Computed values

With PET-OMat-S (machine-learned potential), we obtain for Heusler GeMnNi2 (remark: without LO-TO splitting) a top optical phonon of 241 cm-1.
With vdW-DF-cx, we obtain for LaPd5 intermetallic (space group P6/mmm, #191) a computed band gap of 0.00 eV.
Calculations on ordered Ni2Ge0.5Si0.5 (space group P-6m2, #187) with DFT (r2SCAN) yield a density of states within about 0.2 eV of the Fermi level of 0.563 states/eV per atom.
With DFT-PBEsol, we obtain for ordered CdSe0.25Te0.75 (space group R3m, #160) a lattice constant a of 4.522 Å, a lattice constant c of 44.27 Å, a density of 5.791 g/cm³ and a mean distance to the nearest neighbour of 2.744 Å.
Calculations on silver lanthanum niobium oxide (AgLaNb2O7) (space group I-4m2, #119) (at 10 GPa) with r2SCAN+rVV10 yield a computed smallest direct gap of 0.554 eV.
With DFT-PBE, we obtain for tetragonal Si2W (space group I4/mmm, #139) (-1% biaxial strain in the (001) plane) a strain normal to the (001) plane of 0.364 %.
Calculations on Heusler FeCo2In (space group Fm-3m) (+1.5% biaxial strain in the (001) plane) with DFT-PBEsol yield a volume of 12.9 Å³/atom. Experimentally, unstrained FeCo2In (Fm-3m) has a volume of 11.67 Å³/atom (diffraction).
Calculations on GeMoSi3W (space group P4mm, #99) (+1% biaxial strain in the (001) plane) with MACE-MPA-0 (machine-learned potential) yield a volume of 14.1 Å³/atom.
With rev-vdW-DF2, we obtain for ClGa2Sb (space group P-6m2, #187) an energy of formation of -0.26 eV/atom.
With optB88-vdW, we obtain for HfSSe (space group C2/m, #12) (+0.75% shear strain between [010] and [001]) a hole mass (harmonic mean over directions) of 0.329 m_e, an energy relative to the unstrained cell of 0.231 meV/atom and a shear stress of 0.415 GPa.
With PET-OMAD-S (machine-learned potential), we obtain for AuCs intermetallic (space group Pm-3m, #221) a shear modulus (Hill average) of 8.30 GPa, a Young's modulus (Hill average) of 21.08 GPa, an elastic constant C11 of 23.45 GPa, an elastic constant C12 of 11.18 GPa, an elastic constant C44 of 10.16 GPa and a Poisson's ratio (Hill average) of 0.270.
Calculations on tantalum tungsten selenide (TaWSe4) (space group P-6m2, #187) (+4.5% biaxial strain in the (0001) plane) with rev-vdW-DF2 yield a volume of 22.9 Å³/atom.
With PW91, we obtain for cubic O3SrZr a mean electron mass of 0.50 m_e.
Calculations on barium strontium cadmium arsenide (BaSrCd4As4) (space group P-3m1, #164) (at 2 GPa) with DFT (r2SCAN) yield a change in volume of -3.527 %.
With vdW-DF-cx, we obtain for NiCdGa4Bi4 (space group C222) a density of states within about 0.2 eV of the Fermi level of 0.514 states/eV per atom.
Calculations on ordered Ta0.25Nb0.75O2 (space group Cmmm, #65) (-1% uniaxial strain along [001]) with DFT (r2SCAN) yield a density of states within about 0.4 eV of the Fermi level of 0.331 states/eV per atom, an energy relative to the unstrained cell of 0.676 meV/atom and a uniaxial stress, positive in tension of -1.765 GPa.
With DFT-PBEsol, we obtain for 3R-LiTiS2 (space group R-3m) a density of states within about 0.2 eV of the Fermi level of 0.542 states/eV per atom, a mean Fermi velocity of 3.467 10⁵ m/s, a shear modulus (Hill average) of 48.35 GPa, a Young's modulus (Hill average) of 118.4 GPa, an elastic constant C11 of 159.0 GPa and an elastic constant C12 of 36.06 GPa.
Calculations on α-quartz SiO2 (space group P3221) (+2.25% uniaxial strain along [0001]) with DFT-PBEsol yield a lattice constant a of 4.955 Å, a lattice constant c of 5.576 Å, a density of 2.525 g/cm³, a mean distance to the nearest neighbour of 1.621 Å, a shortest distance from Si to its first shell of neighbours of 1.621 Å and a longest distance from Si to its first shell of neighbours of 1.625 Å. Experiment gives unstrained SiO2 (quartz, P3121) a = 4.903, c = 5.393 Å. Experiment gives unstrained SiO2 (β-quartz (low-temperature, trigonal), P3121) a density of 2.65 g/cm³ (298 K).
Calculations on O7TeZr4 (space group Pmm2, #25) with DFT-PBEsol yield a lattice constant a of 3.494 Å, a lattice constant b of 3.769 Å, a lattice constant c of 12.81 Å, a density of 5.950 g/cm³ and a mean distance to the nearest neighbour of 2.106 Å.
Calculations on B2 AlRu with DFT-PBE yield a lattice constant a of 3.003 Å, a density of 7.849 g/cm³ and a mean distance to the nearest neighbour of 2.601 Å. When it is measured, a = 2.992 Å (diffraction) and the density is 7.87 g/cm³ (CsCl type (B2), theoretical density).
Calculations on Fe2OS (space group R-3m, #166) with vdW-DF (remark: not the ground state) yield a density of states within about 0.2 eV of the Fermi level of 0.850 states/eV per atom, a mean Fermi velocity of 1.748 10⁵ m/s, a spin polarisation near the Fermi level of -44.61 % and a largest spin moment on one atom of 3.442 μB.
Calculations on NbNiSi (space group P42/mmc) with DFT-PBE yield a density of 6.342 g/cm³ and a mean distance to the nearest neighbour of 2.486 Å.
Calculations on iridium molybdenum oxide (IrMoO5) (space group Pmma, #51) with DFT-PBEsol yield a volume of 11.4 Å³/atom.
With PET-MAD-S 1.6+D3(BJ) (machine-learned potential), we obtain for zinc blende BP (remark: without LO-TO splitting) a top optical phonon of 814 cm-1. In the lab, it shows a highest zone-centre phonon of 794 cm⁻¹ (zinc blende, 300 K, Raman scattering).
With DFT-PBEsol, we obtain for tungsten molybdenum silicide (WMo2Si6) (space group C222, #21) (-4.5% biaxial strain in the (001) plane) an energy relative to the unstrained cell of 88.00 meV/atom and a mean in-plane stress, positive in tension of -26.08 GPa.
With DFT-PBEsol, we obtain for ordered Hf0.5Ti0.5O2 (space group Pmmm, #47) (-2.4% uniaxial strain along [100]) a volume of 11.3 Å³/atom.
With DFT-PBE, we obtain for Mg3Mn3Al7 (space group P63/mmc) a lattice constant a of 7.841 Å and a lattice constant c of 7.936 Å.
With DFT-PBEsol, we obtain for Al4NP2Sb (space group Pmm2, #25) an energy of formation of -0.49 eV/atom.
Calculations on O3-CoLiO2 (+4.5% uniaxial strain along [0001]) with DFT-PBEsol (remark: doubtful) yield a computed band gap of 0.96 eV.
Calculations on ordered In0.5Ga0.5P (space group P3m1, #156) with GLLB-SC yield a computed band gap of 1.28 eV. In the lab, In0.5Ga0.5P (phase not stated) shows a band gap of 1.83 eV (p-type layer in tandem cell).
Calculations on an ultrathin sheet of tin platinum sulfide (SnPtS4) (+1.2% biaxial strain in its plane) with DFT-PBEsol yield a computed band gap of 1.25 eV.
With DFT-PBE, we obtain for Ni2Cu3 (space group R-3m) a density of states within about 0.2 eV of the Fermi level of 0.917 states/eV per atom, a spin polarisation near the Fermi level of -53.14 % and a largest spin moment on one atom of 0.398 μB.